DFT results

Experimentally, FeGe2 (I4/mcm) has an ordered moment of 1.2 μB (for Fe). Within HSE06, FeGe2 in I4/mcm is found to have an electronic DOS in a window of about ±0.4 eV centered on the Fermi energy of 0.224 states/eV per atom, a spin polarisation in the vicinity of the Fermi level of 31.42 % and a maximum site-projected spin moment of 2.548 μB.